We ran PET-OMAD-S (machine-learned potential) on rock salt silver(I) chloride (space group Fm-3m) (at 4 GPa) (remark: without LO-TO splitting) and found that its top zone-centre optical mode is 145 1/cm. When AgCl (Fm-3m) at ambient pressure is measured, the highest zone-centre phonon is 119 cm⁻¹ (25 K, far-infrared reflection).
We ran r2SCAN on trigonal Ga2Cu (space group P-3m1) (lattice fixed to that of Al2Cu) and found that its mean NN distance is 2.558 Å and its mean Ga-site bond distance (CN = 12) is 2.745 Å.
We ran LDA on tetragonal ditantalum silicide (space group I4/mcm) and found that its electronic DOS in a window of about ±0.2 eV centered on the Fermi energy is 0.560 states/eV per atom.
We ran PET-OMAD-S+D3(BJ) (machine-learned potential) on tetragonal InGaAl2P4 (space group I-42m) and found that its volume is 21 Å^3/atom.
We ran PBEsol on rock salt strontium telluride (space group Fm-3m) and found that its volume is 36 Å^3/atom.
We ran LDA on B1 cesium fluoride (at 6 GPa) and found that its volume is 22 Å^3/atom. When CsF (Fm-3m) at ambient pressure is measured, the volume is 27.11 Å³/atom (diffraction).
When hexagonal Na3Sb (space group P63/mmc) (+2% biaxial strain in the (0001) plane) is calculated with r2SCAN, the effective mass of electrons is 0.11 m₀.
When table salt (+1.5% biaxial strain in (001), no Poisson relaxation) is calculated with LDA, the lowest ω_opt(Γ) (< 0 if imaginary) is 173.6 1/cm.